Calculated properties

With vdW-DF-cx, we obtain for SO2Cl2 (Fdd2) (at 2 GPa) a volume of 18.4 Å³/atom. Calculations on YVO4 (I41/amd) with PET-OMAD-S+D3(BJ) (machine-learned potential) yield a volume of 12.9 Å³/atom. Experimentally, it has a volume of 13.28 Å³/atom (diffraction). Calculations on LaAuZnAl$_{2}$ (I$\bar{4}$m2) with SOGGA yield a density of states within about 0.2 eV of the Fermi level of 0.403 states/eV per atom. Calculations on Cs$_{2}$Fe$_{4}$Se$_{3}$S (Amm2) with DFT-HSE06 yield a formation energy of 0.05 eV/atom. Calculations on Sc6CoNi3Zn2 (I4mm) (-0.8% biaxial strain in the (001) plane) with DFT-PBEsol (remark: without LO-TO splitting) yield a highest zone-center phonon frequency of 277 cm-1. Calculations on Lu$_{2}$Se$_{3}$ (R$\bar{3}$c) with MS2 (remark: doubtful: it includes the strain energy of another functional's geometry) yield a formation energy of -1.85 eV/atom. With LC-ωPBE, we obtain for HfSi$_{3}$C$_{4}$ (Amm2) (at the lattice parameters of TiSi$_{3}$C$_{4}$) a theoretical band gap of 6.59 eV. Calculations on TiAlC$_{2}$ (P4/mmm) with DFT-PBEsol yield a bulk modulus of 226 GPa. With DFT-r2SCAN, we obtain for AlCu$_{3}$ (P4/mmm) a density of states within about 0.2 eV of the Fermi level of 0.290 states/eV per atom, a mean Fermi velocity of 10.44 10⁵ m/s, a Drude plasma energy (mean over directions) of 8.936 eV, a Drude plasma energy (in the basal plane) of 8.983 eV, a Drude plasma energy (along c) of 8.842 eV and a resistivity times mean free path, ρλ (mean over directions) of 7.154 10⁻¹⁶ Ω m². Calculations on Mo$_{2}$WMn$_{6}$Pt$_{3}$ (C2/m) with MACE-MPA-0 (machine-learned potential) yield a formation energy of -0.18 eV/atom. Calculations on Cs$_{3}$TaS$_{2}$Se$_{2}$ (Fmm2) with DFT-PBEsol yield an elastic Debye temperature of 115.4 K. Calculations on Ba$_{2}$LaBiO$_{6}$ (C2/m) (uniaxial strain ∥ [010]: -4.5%) with DFT-PBEsol yield a volume of 16.4 Å³/atom. With DFT-r2SCAN, we obtain for Zr$_{2}$Ta$_{2}$Au (I4/mmm) a density of 12.54 g/cm³, a mean distance to the nearest neighbour of 2.914 Å, a lattice constant a of 3.382 Å, a lattice constant c of 17.16 Å and a mean distance from the Au site to its 8 nearest neighbours of 2.975 Å. With r2SCAN+D4, we obtain for SrO$_{3}$ (Aea2) a static dielectric constant of 8.8. With PET-OMAD-S (machine-learned potential), we obtain for Rh$_{2}$IrAl$_{3}$ (P4/mmm) an elastic constant C44 of 118.6 GPa, a Poisson's ratio (Hill average) of 0.280, a longitudinal speed of sound in a polycrystal of 5.828 km/s, a transverse speed of sound in a polycrystal of 3.224 km/s and an elastic Debye temperature of 452.7 K. Calculations on BaCu$_{3}$O$_{4}$ (Cmmm) with PBEsol+D3(BJ) yield a density of states within about 0.2 eV of the Fermi level of 0.333 states/eV per atom, a spin polarisation near the Fermi level of 1.31 % and a largest spin moment on one atom of 0.216 μB.